Compound, Symmetry, Method, Volume [Å³ per atom], experiment
Ag3BO3, R32, DFT-LDA, 12.4, volume = 13.59 Å³/atom (diffraction)